DFT-PBEsol run on hexagonal ordered Mg0.5Zn0.5O (P-6m2), +1.6% uniaxial strain along [0001] finished: energy relative to the unstrained cell = 1.284 meV/atom, uniaxial stress, positive in tension = 2.387 GPa
PBE0@PBE run on BN (F-43m) finished: computed smallest direct gap = 11.34 eV [measured: BN (hexagonal (h-BN), P63/mmc): smallest direct gap 6.45 eV (film, doped, 300 K, photocurrent excitation spectroscopy)]
rigid-ion Morse (force field) run on cubic SrSnO3 finished: shear modulus (Hill average) = 92.95 GPa, Young's modulus (Hill average) = 232.4 GPa, elastic constant C11 = 288.3 GPa, elastic constant C12 = 88.61 GPa, elastic constant C44 = 88.62 GPa
DFT-PBEsol run on monoclinic SnO2 (C2), -1% biaxial strain in the (001) plane (remark: doubtful) finished: hole mass (harmonic mean over directions) = 6.223 m_e
DFT-PBEsol run on rhombohedral CuRh2N2Cl2 (R3m) finished: energy of formation = 0.08 eV per atom
LAK run on SrCuMnAs2 (I-4m2) finished: net moment = 0.80 μB per atom
revPBE+D3(BJ) run on orthorhombic Al3PAs2 (Imm2), at 6 GPa (remark: without LO-TO splitting) finished: top optical phonon = 482 cm⁻¹
MACE-MPA-0 (machine-learned potential) run on monoclinic LaScO3 (C2/m), -1% biaxial strain in the (100) plane finished: volume = 16.4 Å³ per atom [measured: unstrained LaScO3 (Pnma): volume 13.31 Å³/atom (diffraction)]
DFT-PBEsol run on orthorhombic ordered W0.75Mo0.25O3 (Pmm2), +1.5% biaxial strain in the (100) plane, other dimensions held finished: energy relative to the unstrained cell = 6.029 meV/atom, mean in-plane stress, positive in tension = 4.845 GPa
DFT-PBE run on hexagonal WN2 (P-6m2), +1% uniaxial strain along [1-100] finished: volume = 9.7 Å³ per atom [measured: unstrained WN2 (R-3m): volume 13.18 Å³/atom (diffraction)]
DFT-PBE run on orthorhombic ScTaO4 (Cmmm) (remark: doubtful) finished: mean electron mass = 0.87 electron masses
MACE-MPA-0 (machine-learned potential) run on orthorhombic ordered RuGe0.5Si0.5 (Pmn21), -1% biaxial strain in the (001) plane finished: energy relative to the unstrained cell = 2.986 meV/atom, mean in-plane stress, positive in tension = -3.373 GPa